Computed values

* In2Ag2Au2BiSb in Amm2: rMS-RPBEl (remark: doubtful: it includes the strain energy of another functional's geometry) formation energy -0.06 eV per atom
* LiSrP in P63/mmc, (11-20) surface, 8.7 Å film: TASK calculated band gap 2.51 eV
* SnYZn in P6_3/mmc, No. 194, lutetium-for-yttrium substitution (next to 6 Zn), 1 in 12: HSE06 density of states within about 0.4 eV of the Fermi level 0.148 states/eV per atom
* Cu2Ga2LaMg in C2/m, No. 12, neutral antisite lanthanum on the copper sublattice, 24-atom cell, from the pure elements: optPBE-vdW (remark: doubtful: it includes the strain energy of another functional's geometry) formation energy 1.90 eV
* dhcp aluminum, neutral lattice vacancy (site 1 of 2), 36-atom cell, from the pure elements: WC (remark: doubtful: it includes the strain energy of another functional's geometry) formation energy 0.66 eV
* Ca3SiSn2Sr3 in P-62c, No. 190: r²SCAN formation energy -0.68 eV per atom
* germanium monosulfide (GeS) in P6_3mc, No. 186, 2D sheet, 2 layers: r²SCAN+rVV10 (remark: doubtful) ionization potential 6.44 eV [lab value: GeS (orthorhombic layered, Pnma): ionisation energy = 5.74 eV (XPS)]
* CaP4(010) in P2_1/c, No. 14, 10.3 Å film: HSE06 electron affinity 3.42 eV